DFT results

## Ir7V (space group Fm-3m), neutral iridium vacancy (next to 10 Ir and 2 V), 32-atom supercell
DFT-HSE06 results
DOS within ~0.4 eV of E_F: 0.645 states/eV per atom

## HfSSe3Sn (space group Pm), two-dimensional (2D) nanosheet, 2 layers thick
HSE06+D3(BJ) results
calculated lowest direct bandgap: 1.355 eV

## Fe3Ni4Pt (space group R-3m), neutral iron-on-platinum antisite defect, 32-atom supercell
DFT-HSE06 results
remark: doubtful: the cells may be in different spin or electronic states, so their differences needn't come from the stated change
DOS within ~0.4 eV of E_F: 0.278 states/eV per atom
spin polarization near E_F: -32.64 %
net magnetic moment of the simulation cell (spin only): 55.16 μ_B
maximum atom-resolved spin moment: 3.326 μ_B

## AgBa2Sr (space group R3m)
r2SCAN+D3(BJ)-ATM results
DOS within ~0.2 eV of E_F: 1.202 states/eV per atom
average v_F: 2.228 10⁵ m/s

## Ca2CuIrN (space group P4/mmm), substitutional antimony on the iridium site, 1 of 6 replaced
optB88-vdW results
remark: doubtful: it includes the strain energy of another functional's geometry
substitution energy E_sub: 1.88 eV

## As2Ni5 (space group Ibam)
DFT-HSE06 results
calculated energy gap: 0.00 eV

## ordered In0.5Ga0.25Al0.25Te(100) surface (space group I-42m), slab thickness = 4.1 Å
r2SCAN+SOC results
remark: doubtful: it includes the strain energy of another functional's geometry
surface energy γ: 0.22 J/m2

## Mg5Ta3Zr (space group Imm2)
AM05 results
remark: doubtful: it includes the strain energy of another functional's geometry
formation enthalpy: 0.17 eV/atom

## ordered CuI0.75Cl0.25 (space group P-43m)
DFT-r2SCAN results
formation enthalpy: -0.36 eV/atom

## Ag2GaMg6 (space group P-3m1), neutral magnesium vacancy (next to 3 Ag, 1 Ga and 10 Mg), 36-atom supercell, elemental reference states
DFT (LDA) results
remark: doubtful: it includes the strain energy of another functional's geometry
E_form: 0.19 eV

## kesterite Cu2ZnSiS4 (space group I-4)
DFT-PBEsol results
atomic volume: 17.6 Å^3/atom
measured: Cu2ZnSiS4 (Pmn21): volume = 18.26 Å³/atom (296 K, diffraction)

## CN4Nb3Ti2 (space group P-6m2), neutral titanium vacancy, 40-atom supercell, elemental reference states
DFT-PBEsol results
E_form: 3.87 eV

## BrHK2S(010) surface (space group P2_1/m), slab thickness = 14.4 Å
r2SCAN+D4 results
calculated lowest direct bandgap: 3.739 eV

## BeCdHg2Te4 (space group I-4)
DFT-HSE06 results
atomic volume: 31.5 Å^3/atom

## InGaAlAs3 (space group C2), Sn substituting for As (next to 1 Al, 1 Ga and 2 In), 1 in 18
DFT-r2SCAN results
substitution energy E_sub: 1.96 eV

## HfSe4Te (space group C2/m)
HSE06+D3 results
atomic volume: 26.9 Å^3/atom